DFT results

FeSeS (Pmn21), (100) surface, 6.9 Å film by DFT (PBE) (remark: doubtful) -> conduction band minimum below the vacuum level 4.50 eV
LaTaO4 (I-4m2), (100) surface, 8.0 Å film by r2SCAN meta-GGA -> conduction band minimum below the vacuum level 2.19 eV
zinc-blende Si0.5Ge0.5(110), 4.0 Å film, hydrogen-capped by DFT (PBE) -> conduction band minimum below the vacuum level 2.88 eV
Ga6Te3SeS2, neutral Te-on-S antisite in a sheet, 36-atom cell by DFT (PBEsol) (remark: doubtful) -> conduction band minimum below the vacuum level 4.18 eV
ordered CdS0.5Se0.5(10-10) (P6_3mc), 3.7 Å film by DFT (PBEsol) -> conduction band minimum below the vacuum level 3.98 eV
NbOBrI (C2), isolated sheet, 2 layers by DFT-LDA -> conduction band minimum below the vacuum level 4.80 eV
ordered GaSe0.625S0.375, isolated sheet by PBEsol+D3(BJ) -> conduction band minimum below the vacuum level 3.88 eV
InGaO3 (indium gallium oxide) (R-3), (0001) face, 18.8 Å film by HSE06@PBE -> conduction band minimum below the vacuum level 4.17 eV
tetragonal silver indium sulfide(110), 6.3 Å film by DFT-LDA -> conduction band minimum below the vacuum level 4.48 eV
Sc3InAlN5 (scandium indium aluminum nitride) (Imm2), (010) face, 9.0 Å film by r2SCAN meta-GGA -> conduction band minimum below the vacuum level 2.75 eV
ordered Ge0.8Si0.2(100) (C2/m), 17.1 Å film, hydrogen-capped by HSEsol (remark: doubtful: the cell's symmetry or starting geometry may have kept it from a lower structure) -> conduction band minimum below the vacuum level 3.54 eV
BiSbS3 (R3m), isolated sheet, 1 layer by HSE06@PBE (remark: doubtful) -> conduction band minimum below the vacuum level 4.96 eV
ordered In0.5Al0.5N(11-20) (P3m1), 9.8 Å film by PBE0@PBE -> conduction band minimum below the vacuum level 3.60 eV
Al3Sb2As(11-20) (P3m1), 6.4 Å film by HSE06@PBE -> conduction band minimum below the vacuum level 4.69 eV
orthorhombic tridymite (silica) (C222_1), (110) face, 13.2 Å film by DFT (PBEsol) -> conduction band minimum below the vacuum level 5.17 eV [experiment: SiO2 (phase not stated): electron affinity 0.9 eV]
WZ indium phosphide(11-20), 8.4 Å film by PBE+D4 -> conduction band minimum below the vacuum level 3.88 eV [experiment: InP (cubic, F-43m): electron affinity 4.4 eV]
rock-salt lead telluride(110) (Fm-3m), 13.6 Å film by DFT (PBEsol) -> conduction band minimum below the vacuum level 4.05 eV [experiment: PbTe (Fm-3m): electron affinity 4.6 eV (photoemission)]
ordered MgS0.5Se0.5(11-20) (R-3m), 3.8 Å film by DFT (PBE) -> conduction band minimum below the vacuum level 3.41 eV
BGaAlP3(010) (Imm2), 7.2 Å film by PBE+D3 -> conduction band minimum below the vacuum level 4.81 eV
Ge2SiC(11-20) (R3m), 3.5 Å film by DFT (PBE) -> conduction band minimum below the vacuum level 4.20 eV
AuGaSTe(11-20) (R3m), 8.5 Å film by DFT (PBE) -> conduction band minimum below the vacuum level 4.15 eV
B2CSe (R3m), isolated sheet, 3 layers by HSE06@PBE (remark: doubtful) -> conduction band minimum below the vacuum level 3.16 eV
Ge4SSeTe2(010) (Cm), 6.0 Å film by DFT (PBEsol) -> conduction band minimum below the vacuum level 4.27 eV
ordered CdS0.5Te0.5(11-20) (R3m), 8.9 Å film by rSCAN -> conduction band minimum below the vacuum level 4.17 eV